Compound & Symmetry & Case & Functional & Remark & Result & measured \\
\hline
NbPdSi & Pnma & lattice parameters b < a < c & r²SCAN & - & a 6.462 angstrom; lattice parameter b 3.753 angstrom; unit-cell parameter c 7.452 angstrom & a = 6.43, b = 3.767, c = 7.444 Å (Guinier powder X-ray diffraction, on the paper's own axes) \\
RhZn & Pm$\bar{3}$m & - & RPBE & - & a 3.046 angstrom & a = 3.009 Å (X-ray diffraction) \\
La–Y co-doped polar o-phase ZrO$_2$ (Pca2_1) with La on 3.12% and Y on 3.12% of cation sites, compensated by vacancies on 1.56% of O sites & - & zero external stress, random alloy modelled by one Zr$_{30}$LaYO$_{63}$ SQS & GGA-PBEsol & not checked against measurements & lattice constant a 5.272 angstrom; lattice constant b 5.066 angstrom; c lattice parameter 5.103 angstrom & - \\
AlB2-type VB$_2$ & P6/mmm & - & r²SCAN & - & a 2.9854 angstrom; unit-cell parameter c 3.0125 angstrom & a = 2.99, c = 3.054 Å (polycrystal, X-ray diffraction) \\